Calculated properties

| formula | symmetry | case | method | remark | result | experiment |
|---|---|---|---|---|---|---|
| InAlO3 | R32 | - | hybrid DFT (HSE06) | - | computed max. energy gap near EF 4.217 eV; computed highest occupied to lowest unoccupied eigenvalue gap 4.217 eV | - |
| SnSiO4(010) | Cmmm | film 12.9 angstroms in thickness | HSE06@PBE | - | computed band-gap energy 3.4 eV | - |
| NbWTi2O8 | Pm | - | MACE-MPA-0 (machine-learned potential) | - | volume per atom 12 Å³ per atom | - |
| CdZn4Se5(100) | I-4m2 | film 6.1 angstroms in thickness | DFT (PBEsol) | - | EA 3.9 eV | - |
| Ga2TeSe | P-3m1 | nanosheet, 1 layer thick | PBE+D3(BJ) | - | formation energy -0.3 eV per atom | - |
| HfNbC2 | R-3m | (10-10) surface, 3.7 Å film | DFT (PBE) | - | workfunction 3.3 eV | - |
| MgAl2N2(11-20) | R-3m | film 6.1 angstroms in thickness | DFT-LDA | - | ionization potential 4.1 eV | - |
| W6C5(110) | C2/m | film 8.7 angstroms in thickness | DFT (PBE) | - | workfunction 4.4 eV | - |
| α-germanium monoselenide | Pnma | substitutional Al on the Ge site, 6.25% Al doping | vdW-DF-cx | - | computed max. energy gap near EF 0.375 eV; computed highest occupied to lowest unoccupied eigenvalue gap 0.000 eV | undoped GeSe (Pnma): band gap = 1.0 eV (single crystal, optical absorption) |
| LaPt2Si2 | P4/nmm | (110) surface, 6.4 Å film | DFT (r2SCAN) | - | workfunction 3.9 eV | - |
| Ba3ZrTi2O9 | P-3m1 | - | DFT (PBE) | doubtful: it includes the strain energy of another functional's geometry | formation energy -3.1 eV per atom | - |
| CdZnO2 | P-4m2 | substitutional Mg on the Zn site, 1 of 8 replaced | DFT (PBE) | - | computed highest occupied to lowest unoccupied eigenvalue gap 0.132 eV | - |
| AlN | Fm-3m | (110) surface, 4.3 Å film | SCAN | doubtful: it includes the strain energy of another functional's geometry | surface energy σ 3.9 J/m^2 | - |
| Zn2SnGeO6 | Ima2 | - | rigid-ion Morse (force field) | - | highest Γ-point phonon frequency of the simulation cell 1014 1/cm | - |
| W3MoSi8 | Immm | neutral vacancy on the Si sublattice (site 2 of 3), 36 atoms per supercell | TPSS | - | density of states N(E) averaged over approximately EF ± 0.4 eV 0.296 states/eV per atom | - |
| Ta3Ga2 | P4/mbm | (100) surface, 10.3 Å film | PET-MAD-S 1.6 (machine-learned potential) | - | surface energy σ 2.9 J/m^2 | - |
| Mo4SSeTe6 | P3m1 | neutral S antisite on the Mo site (site 4 of 4), 36 atoms per supercell | r²SCAN+rVV10 | - | average outward displacement of the defect's nearest neighbors 0.151 angstrom; maximum host-atom displacement 0.336 angstrom | - |
| HfZrSeS3 | - | nanosheet | DFT (PBEsol) | doubtful: it includes the strain energy of another functional's geometry | alloy formation energy referenced to the corresponding HfZrSe4 and HfZrS4 sheets 1.360 meV atom⁻¹ | - |
| WZrSeTe3 | P3m1 | neutral vacancy on the W sublattice, 24 atoms per supercell | rev-vdW-DF2 | - | average outward displacement of the defect's nearest neighbors -0.027 angstrom; maximum host-atom displacement 0.114 angstrom | - |
| indium (In) | - | (111) surface slab, about 10 Å thick, with lead in place of the outermost indium | DFT-LDA | doubtful | density of states N(E) averaged over approximately EF ± 0.2 eV 0.467 states/eV per atom | - |
| demicheleite-(Cl) (bismuth sulfide chloride) | Pnma | neutral vacancy on the Cl sublattice, 24 atoms per supercell | PBE+D3(BJ) | - | average outward displacement of the defect's nearest neighbors -0.064 angstrom; maximum host-atom displacement 0.096 angstrom | - |
| HfWO4 | Pc | - | SevenNet-0 (machine-learned potential) | - | Debye temperature from elastic constants 295.6 K | - |
| TiSi4C5 | R3m | - | PET-OMat-S (machine-learned potential) | - | bulk modulus B0 193 GPa | - |
| MnCo2Ge | Fm-3m | Ni substituting for Co, 6.25% Ni | DFT (PBE) | - | density of states N(E) averaged over approximately EF ± 0.4 eV 0.415 states/eV per atom; net spin magnetization integrated over the cell 41 Bohr magnetons; largest local magnetic moment (spin contribution) 3.145 Bohr magnetons | - |
| Cu2HfP2 | P-3m1 | (10-11) surface, 8.6 Å film | DFT (PBEsol) | - | density of states N(E) averaged over approximately EF ± 0.2 eV 0.438 states/eV per atom | - |
| silicon dioxide (SiO2) | P1 | substitutional P on the O site (site 6 of 8), 1 of 16 replaced | DFT (PBEsol) | - | substitution energy 5.8 eV | - |
| K2MgCl4(100) | I4/mmm | film 4.9 angstroms in thickness | PBE+D3(BJ) | - | EA 1.9 eV | - |
| bismuth(III) telluride (Bi2Te3) | R-3m | nanosheet, 3L | PBE+D3(BJ) | - | ionization potential 4.9 eV | Bi2Te3 (R-3m): ionisation energy = 5.3 eV (photoemission threshold) |
| Fe2SSe | P4mm | nanosheet, 1 layer thick | rev-vdW-DF2 | doubtful | workfunction 4.6 eV | - |
| zinc blende zirconium monocarbide | - | - | DFT (PBEsol) | - | a-axis lattice constant 5.044 angstrom; mass per unit volume 5.343 g/cm³; mean nearest-neighbour distance 2.184 angstrom; Zr–neighbour distance averaged over the 4 closest atoms 2.184 angstrom | ZrC (cubic, Fm-3m): density = 6.73 g/cm³ (293 K) |
| chromium tetraboride (CrB4) | Immm | (110) facet, film 9.7 angstroms in thickness | DFT (PBEsol) | doubtful | workfunction 5.3 eV | - |
| L12-ordered Fe3Pt(111) | - | film 6.5 angstroms in thickness | SevenNet-0 (machine-learned potential) | - | surface energy σ 1.4 J/m^2 | - |